compound	symmetry	case	method	result	expt.
TiIrAl2	I-4m2	on the lattice of TiAgAl2	r2SCAN	in-plane ρλ product 24.64 10⁻¹⁶ Ω m²; product of resistivity and electron mean free path along the c direction 7.462 10⁻¹⁶ Ω m²	-
tetragonal lead(IV) sulfide	P4₂/mnm	-	PBEsol	V/N 26.1 Å^3/atom	-
Pt2Si	I4/mmm	at 3 GPa	RPBE	V/N 15.8 Å^3/atom	Pt2Si (I4/mmm) at ambient pressure: volume = 15.49 Å³/atom (diffraction)
NaCl-type scandium phosphide	-	-	SevenNet-l3i5 (machine-learned potential)	V/N 18.8 Å^3/atom	volume = 18.74 Å³/atom (diffraction)
cubic trinickel silicide	Pm3̄m	-0.8% uniaxial strain along [111]	PBEsol	cell length a 3.456 Å; density ρ 8.210 g/cm^3; average nearest-neighbor distance ⟨d_NN⟩ 2.436 Å; minimum first-shell distance around Ni 2.436 Å; maximum first-shell Ni–neighbour separation r_max 2.452 Å; mean transverse normal strain 0.201 %	unstrained Ni3Si (cubic, Pm-3m): density = 7.87 g/cm³ (calculated from X-ray lattice constants); unstrained Ni3Si (L1_2, Pm-3m): a = 3.5 Å
trigonal TaNbN (tantalum niobium nitride)	P3m1	-	r2SCAN	formation energy per atom -0.92 eV per atom	-
3R-copper aluminum oxide	-	+1% biaxial strain in the (0001) plane, other dimensions held	PBEsol	lowest zone-center optical phonon frequency (negative if imaginary) 155.1 cm^-1	-
Mg4Rh3Au	Im-3m	-	r2SCAN	V/N 15.2 Å^3/atom	-
hexagonal HfZr₂NbN₄ (hafnium zirconium niobium nitride)	P6̄m2	-	LDA	electronic DOS in a window of about ±0.2 eV centered on the Fermi energy 0.354 states/eV per atom	-
theta-tantalum nitride	-	-	PBE	elastic stiffness c33 807.5 GPa; elastic stiffness c44 234.1 GPa; ν_H 0.214; longitudinal sound velocity v_l (polycrystalline) 6.677 km/s; shear sound speed (polycrystalline) 4.027 km/s; Debye temperature (elastic) 597.2 K	-
rock-salt LiCl	Fm-3m	-	HSE06@PBE	computed E_g^dir 7.872 eV	band gap = 9.5 eV (approximate, exciton absorption not clearly separated, optical absorption)
tetragonal Al1 B2 N3	I4̄m2	-	optB86b-vdW	V/N 7.4 Å^3/atom	-
trigonal In-Au-Cu-Sn compound InAuCuSn	P3m1	-	PBE	computed band gap 0.00 eV	-
δ-niobium nitride	-	-	SevenNet-l3i5 (machine-learned potential)	formation energy per atom -0.90 eV per atom	NbN (ε, hexagonal, P63/mmc): formation enthalpy = -234 kJ/mol
fcc Ir	Fm-3m	-	PBEsol	electronic DOS in a window of about ±0.2 eV centered on the Fermi energy 0.895 states/eV per atom; Fermi velocity averaged over the Fermi surface 8.023 10⁵ m/s; Drude plasma energy ħω_p averaged over directions 10.74 eV; (ρλ)_avg over directions 3.671 10⁻¹⁶ Ω m²	Ir (Fm-3m): product of resistivity and mean free path = 3.8 10⁻¹⁶ Ω m² (film, 295 K, by Fuchs' model, Fuchs-Sondheimer fit of resistivity against thickness)
α-Ti	P63/mmc	at 1.5 GPa	MEAM (force field)	V/N 17.1 Å^3/atom	Ti (P63/mmc) at ambient pressure: volume = 17.66 Å³/atom (diffraction)
KSbO3	R-3	-	HSE06@PBE	computed band gap 4.51 eV	-
tetragonal Ti-Cd compound TiCd	P4/nmm	+3% biaxial strain in the (001) plane	rev-vdW-DF2	electronic DOS in a window of about ±0.2 eV centered on the Fermi energy 0.804 states/eV per atom; Fermi velocity averaged over the Fermi surface 2.973 10⁵ m/s; half-trace of the in-plane stress tensor (compression negative) 3.190 GPa	-
cubic sodium sulfide	-	-	PET-OMat-S (machine-learned potential)	lattice thermal conductivity (κ_xx + κ_yy + κ_zz)/3 at 300 K 4.544 W/(m·K); κ_l,avg (300 K, no isotope scattering) 4.553 W/(m·K)	-
trigonal Sc₂InN₃ (scandium indium nitride)	P3̄m1	-	PET-MAD-S 1.6 (machine-learned potential)	formation energy per atom -1.46 eV per atom	-
trigonal C2 Hf1 Si1	P3m1	-	PBEsol	computed E_g^dir 1.308 eV	-
cubic cesium potassium antimonide	-	at 1.5 GPa	HSE06	computed E_g^dir 1.969 eV	CsK2Sb (cubic, Fm-3m): band gap = 1.0 eV (p-type photocathode)
cubic potassium telluride	Fm3̄m	-	r2SCAN	average electron effective mass 0.32 m0	-
O3-NaRhO₂	-	-	PET-OMAD-S (machine-learned potential)	elastic stiffness c44 59.70 GPa; ν_H 0.269; longitudinal sound velocity v_l (polycrystalline) 5.928 km/s; shear sound speed (polycrystalline) 3.330 km/s; Debye temperature (elastic) 500.0 K	-